- Sc2CF2 (R-3m): CAM-B3LYP+SOC theoretical E_gap 4.6 eV
- Rb2CrF5 (P4/mmm, tetragonal), +3% biaxial strain in the (001) plane: r²SCAN+rVV10 theoretical E_gap 2.9 eV
- PdRh3 (P-6m2, hexagonal): AM05 theoretical E_gap 0.0 eV
- ordered Sn0.5Ge0.5InN2 (I-42m, tetragonal): AM05 theoretical E_gap 0.0 eV
- tetragonal SrTiO3 (I4/mcm), +2.4% shear strain between [110] and [001]: HSE theoretical E_gap 3.4 eV; vs experimental value: unstrained SrTiO3 (perovskite, I4/mcm): band gap = 3.26 eV (single crystal, 3 K, optical absorption)
- ordered Sr0.8Ca0.2S (I4/mmm, tetragonal): HSE theoretical E_gap 3.4 eV
- GaAl5P6 (P-4m2), at 2 GPa: GW (G₀W₀@HSE06) theoretical E_gap 2.4 eV
- Li2TlAsSe4 (I-42m, tetragonal): LC-ωPBE theoretical E_gap 6.1 eV
- ordered Hg0.25Cd0.75S0.25Te0.75 (R3m, rhombohedral): r²SCAN theoretical E_gap 0.2 eV
- Hf2V3NbN6 (P-6m2, hexagonal): HSE theoretical E_gap 0.0 eV
- BaSrAu2P2 (P-3m1): vdW-DF2 theoretical E_gap 0.0 eV
- GaAl2N3 (I4/mmm, tetragonal), -0.8% biaxial strain in the (001) plane: HSE theoretical E_gap 4.0 eV; vs experimental value: GaAl2N3 (alloy, P63mc): band gap = 4.87 eV (film, optical transmittance and reflectance)
- Ni2Co3 (R-3m, rhombohedral): TM theoretical E_gap 0.0 eV
- BaPd2Sn (R-3m, rhombohedral): SCAN+rVV10 theoretical E_gap 0.0 eV
- ScCo3B (Pm-3m, cubic): HSE theoretical E_gap 0.0 eV
- PtCdAg2 (P4mm): HSE theoretical E_gap 0.0 eV
- GaSiTe (C2/m): HSE theoretical E_gap 1.2 eV
- KInO2 (P63/mmc, hexagonal): HLE16 theoretical E_gap 3.4 eV
- Si5C (I-4m2, tetragonal), at 10 GPa: HSE theoretical E_gap 0.0 eV
- Pd2CdZn6 (P-62m): WC theoretical E_gap 0.0 eV
- ordered NaCl0.5Br0.5 (P-4m2, tetragonal): DD-r²SCANH theoretical E_gap 7.9 eV
- CsRbLi4BiSb (Pmm2): mBJ theoretical E_gap 1.4 eV
- Ca4AsSbO (I4mm, tetragonal), +1.6% biaxial strain in the (100) plane, other dimensions held: PBEsol+D3 theoretical E_gap 1.1 eV
- Sn3S2Se4 (P-3m1, trigonal), +4.5% biaxial strain in the (0001) plane, other dimensions held: rVV10 theoretical E_gap 0.0 eV